Simulation summary

2H-stannic sulfide, Pt substitutional on Sn (PtSn), 1 in 9 | r2SCAN+D3(BJ) | a-axis length 3.642 Å | lattice constant c 5.926 Å | average distance from the impurity site to the 6 nearest atoms 2.398 Å | atomic volume change ΔΩ/Ω_0 -1.382 %
monoclinic CuMnBiSe₃ (P2₁/m) | PBEsol+DMFT (remark: not the ground state) | theoretical E_g 0.70 eV
orthorhombic SrSnO₃ (strontium tin oxide) (Imma), Ag substitutional on Sn (AgSn), 12.5% Ag | HSE06 (remark: doubtful) | theoretical largest energy gap near the Fermi level 1.455 eV; vs observed: undoped SrSnO3 (orthorhombic, Pnma): optical gap 3.88 eV (powder, UV-Vis reflectance)
Fe6CoSi (P4/mmm), neutral Si vacancy, 32-atom cell | PBEsol | density of states N(E) averaged over approximately E_F ± 0.4 eV 0.884 states/eV per atom | spin polarisation near the Fermi level -12.73 % | total spin moment m_s of the cell 59.59 μ_B | largest single-site spin moment (m_max) 2.417 μ_B
orthorhombic Sc₂Hf₃Zr₃N₈ (Fmmm) | HSE06 | density of states N(E) averaged over approximately E_F ± 0.4 eV 0.238 states/eV per atom
FrScSe2 (P63/mmc) | r2SCAN+D3(BJ)+SOC | CBM effective mass 0.58 m_e
hexagonal ScZr₃In₃ (P6₃/m) | PBEsol | E_f -0.29 eV/atom
trigonal CdI₂ (cadmium diiodide) (P-3m1), Se substitutional on I (SeI) (site 2 of 5), 1 in 30 | PET-OMat-S+D3(BJ) (machine-learned potential) | substitutional energy 1.79 eV
InGa₄Bi, (11-20) film, about 7 Å thick, with Sn for the outermost Ga | HSE06 | theoretical E_g 0.00 eV
tetragonal Hf₁₂TiAl₃ (P4/mmm), neutral native Hf interstitial (Hfᵢ), 32-atom cell, from the pure elements | PET-MAD-S 1.6 (machine-learned potential) | formation enthalpy 2.95 eV
tetragonal CaAuAl (P4/nmm), (100) facet, 10.7 Å film | PBEsol | theoretical E_g 0.00 eV
tetragonal AuAgIn (I4mm), (110) facet, 4.5 Å film | PBEsol (remark: doubtful) | density of states N(E) averaged over approximately E_F ± 0.2 eV 0.558 states/eV per atom
hexagonal Ga₂TeSe (P6₃mc), sheet, 2 layers | HSE06+D3 | theoretical min. direct gap 1.748 eV | m_h* (harmonic average over directions) 0.202 m_e; vs observed: GaTe0.5Se0.5 (alloy, monoclinic, C2/m): band gap 1.8 eV (nanostructure, photoluminescence)
cubic PdSbSe (P2₁3), neutral missing Sb atom (VSb), 24-atom cell, from the pure elements | r2SCAN | formation enthalpy 1.87 eV
cubic BAs (F-43m), Hg substituting for B, 1 in 16 | HSE06 | theoretical largest energy gap near the Fermi level 1.342 eV | theoretical ε(lowest unoccupied) − ε(highest occupied) 0.000 eV; vs observed: undoped BAs (cubic (zinc blende), F-43m): band gap 1.82 eV (single crystal, 300 K, UV-visible absorption)
cubic Ti₁₂ZnSn₃ (Im-3m) | PBEsol | cell volume per atom 16.8 Å³ per atom
In3GaSb4 (Pm-3m) | r2SCAN | theoretical E_g 0.00 eV
trigonal Cs₂CoS₂F (P-3m1), neutral Co-on-S antisite (CoS), 24-atom cell | PBEsol (remark: doubtful) | total spin moment m_s of the cell 0.125 μ_B | largest single-site spin moment (m_max) 0.057 μ_B
hexagonal Y₃Pd₂Sn₃ (P-62m), (10-10) facet, 19.6 Å film | vdW-DF2 | work function 3.99 eV
tetragonal TiNbSn₄ (I4/mcm), neutral missing Ti atom (VTi), 24-atom cell | r2SCAN | average outward displacement of the defect's nearest neighbors -0.163 Å | largest atomic shift in the host crystal 0.542 Å
monoclinic Ir₂Ga (P2/m), neutral missing Ir atom (VIr) (next to 2 Ga and 10 Ir), 24-atom cell | r2SCAN+SOC | density of states N(E) averaged over approximately E_F ± 0.4 eV 0.602 states/eV per atom
orthorhombic Y₅Co₂Pt (Fmmm), Fe substitutional on Co (FeCo), 1 in 8 | r2SCAN | density of states N(E) averaged over approximately E_F ± 0.4 eV 0.849 states/eV per atom
trigonal Sn₆Ge₅Si (P3m1), Sb substitutional on Sn (SbSn) (site 4 of 6), 1 in 24 | r2SCAN | substitutional energy 0.15 eV
Mg₄PdZn₂, (0001) film, about 7 Å thick (on the ordered crystal's own axes), with Li for the outermost Mg | BEEF-vdW | density of states N(E) averaged over approximately E_F ± 0.2 eV 0.451 states/eV per atom
rhombohedral La₂FeZnO₆ (R-3), Ti substitutional on La (TiLa), 1 in 8 | HSE06 (remark: doubtful: the cells may differ in a second way, such as a distortion that only some of them made, so their differences needn't come from the stated change) | density of states N(E) averaged over approximately E_F ± 0.4 eV 0.006 states/eV per atom
Rb4BeP2 (R-3m), (11-20) surface, 5.7 Å film | HSE06 | theoretical E_g 0.89 eV
trigonal HgZn₃S₄ (P3m1) | EV93 | theoretical E_g 1.47 eV
hexagonal YAuIn (P-62m), (10-10) facet, 13.2 Å film | LDA | density of states N(E) averaged over approximately E_F ± 0.2 eV 0.674 states/eV per atom
MAX-phase Mo₂GaC, Li substitutional on Mo (LiMo), 1 in 16 | MACE-MPA-0 (machine-learned potential) | substitutional energy 0.26 eV
monoclinic In₂GaSb₃ (C2/m), Cd substitutional on Ga (CdGa), 1 in 4 | LDA | density of states N(E) averaged over approximately E_F ± 0.4 eV 0.392 states/eV per atom
rhombohedral SrInB₂O₆ (R-3), Sn substitutional on In (SnIn), 1 in 4 | r2SCAN | a-axis length 4.992 Å | lattice constant c 17.18 Å | average distance from the impurity site to the 6 nearest atoms 2.063 Å | atomic volume change ΔΩ/Ω_0 -1.165 %
YCo2SiP (I4mm), C substituting for P, 1 in 5 | PBEsol | a-axis length 3.756 Å | lattice constant c 9.461 Å | average distance from the impurity site to the 5 nearest atoms 2.099 Å | atomic volume change ΔΩ/Ω_0 -2.459 %